First-principles data

Task: estimate the r2SCAN+U result for La3Mn2As2F7 (P4mm).
Answer: mass density 4.76 g/cm^3

Q: What does DFT (PBE) give for TmCuSi (P6₃/mmc)?
A: The volume per atom is 18.0 Å³/atom.
Measurements on it find a volume of 17.69 Å³/atom (diffraction).